crystal, space group, system, theory, remark, result, experimental value
RbHgBiBr6, P312, -, MACE-MPA-0 (machine-learned potential), -, modulus of rigidity (Hill average) 4.06 GPa; aggregate Young's modulus Y (VRH) 10.59 GPa; c11 21.54 GPa; c12 11.05 GPa; c13 6.53 GPa; c33 7.12 GPa, -
Sr4Te3, "R-3m, no. 166", +2% [11-20] uniaxial strain, HSE06, -, theoretical energy gap 0.00 eV, -
CaAuAs, "Cmcm, no. 63", -, r²SCAN, -, unit-cell edge length a 4.416 Å; lattice constant b 7.633 Å; unit-cell parameter c 7.965 Å; theoretical density 7.719 g cm⁻³; avg. NN distance rNN 2.774 Å; average distance d_avg from Ca to the 12 nearest atoms 3.233 Å, -
TlSiTe3, "P-31m, no. 162", -, vdW-DF-cx, -, c33 51.32 GPa; c44 11.82 GPa; isotropic Poisson ratio (VRH) 0.337, -
Ca3Sb2S4Te2, "R-3m, no. 166", -, SCAN+rVV10, -, theoretical minimum direct energy gap 1.157 eV, -
baddeleyite-type hafnium dioxide, -, ε_biax = +2% in the (010) plane, r²SCAN, -, theoretical minimum direct energy gap 4.728 eV, "unstrained HfO2 (monoclinic, P21/c): smallest direct gap 5.61 eV (powder, 300 K, diffuse reflectance)"
Mo4AuC2As, "P-6m2, no. 187", -, optB88-vdW, doubtful: it includes the strain energy of another functional's geometry, formation energy -0.02 eV per atom, -
Nb5Ru, "Cmmm, no. 65", -, PBEsol, -, formation energy -0.15 eV per atom, -
Y3Ru2Ga, "P4/mmm, no. 123", -, HSE06, -, theoretical energy gap 0.00 eV, -
La2YHf, "Pmmm, no. 47", -, HSE06, -, theoretical energy gap 0.00 eV, -
BaTiP2S8, "P-3, no. 147", ε_biax = +4.5% in the (0001) plane, PET-OMat-S+D3(BJ) (machine-learned potential), -, strain-induced change in total energy 21.66 meV per atom; direction-averaged in-plane stress σip (positive for tension) 3.321 GPa, -
K2HgBr3Cl, Cm, -, r²SCAN, doubtful: two programs disagree under PBEsol, unit-cell edge length a 14.93 Å; lattice constant b 4.354 Å; unit-cell parameter c 8.252 Å, -
YZrAg4, "Cmmm, no. 65", -, optB88-vdW, -, density of states within about 0.2 eV of the Fermi energy 0.553 states/eV per atom, -
MgBe5S2Te4, "P3m1, no. 156", -3% [0001] uniaxial strain, MVS, -, theoretical energy gap 1.53 eV, -
GaAl3As4, P-3m1, -, LDA, -, density of states within about 0.2 eV of the Fermi energy 0.294 states/eV per atom, -
Hf2InAlC, "P4/mmm, no. 123", -, PET-OMAD-S (machine-learned potential), -, lowest q = 0 optical phonon frequency ν_opt (minus sign if imaginary) 114.2 cm⁻¹, -
Rb3RhH6, "Fm-3m, no. 225", -0.8% [110] uniaxial strain, r²SCAN, -, theoretical density 3.706 g cm⁻³; avg. NN distance rNN 2.050 Å; shortest H nearest-neighbour distance 1.664 Å; maximum first-shell H–neighbour separation r_max 1.665 Å; mean transverse strain ε_trans 0.214 %, -
Sr3STe2, "P-3m1, no. 164", -, PBEsol, -, formation energy -1.86 eV per atom, -
Rb2AuCl, Cmcm, -1.2% uniaxial strain along [010], r²SCAN, without LO-TO splitting, highest phonon wavenumber at q = 0 (without LO–TO splitting) 157 cm⁻¹, -
SrPtAuZn, "R3m, no. 160", -, HSE06, without LO-TO splitting, highest phonon wavenumber at q = 0 (without LO–TO splitting) 188 cm⁻¹, -
CaPd2Ga3, "P6/mmm, no. 191", -, WC, -, density of states within about 0.2 eV of the Fermi energy 0.487 states/eV per atom, -
BaTiTa2O8, "P-3m1, no. 164", -, PET-OMAD-S (machine-learned potential), -, volume 16.8 Å^3/atom, -
SrCu2SiS3Se, "P1, no. 1", -, PBEsol, -, static εr 12.6, -
SrCa3Zn2, P4mm, -, BLYP, -, volume 31.8 Å^3/atom, -
calcium metatantalate, "P4/mmm, no. 123", -, LDA, doubtful, conduction-band effective mass 0.40 m_0, -
MoRh2Cu, "Pmmm, no. 47", -, r2SCAN+SOC, -, density of states within about 0.2 eV of the Fermi energy 0.580 states/eV per atom; mean Fermi speed 5.498 10⁵ m/s, -
TiMoCu, "P4/nmm, no. 129", ε_biax = +0.75% in the (100) plane, HSE06, -, theoretical energy gap 0.00 eV, -
In2Al4P3As3, "P3m1, no. 156", lattice fixed to that of Ga2Al4P3As3, PBEsol, without LO-TO splitting, highest phonon wavenumber at q = 0 (without LO–TO splitting) 485 cm⁻¹, -
NbVCl6, "I4/mmm, no. 139", -, PBEsol, not the ground state, formation energy -1.14 eV per atom, -
WNi3Pd, Cm, -, r²SCAN, -, average distance d_avg from Pd to the 12 nearest atoms 2.608 Å; average distance d_avg from Ni to the 12 nearest atoms 2.588 Å, -
W3Rh2Pt, "P3m1, no. 156", -, HSE06, -, theoretical energy gap 0.00 eV, -
MoNiAl, Imma, -, r²SCAN, -, room-temperature resistivity 34.1 uOhm cm, -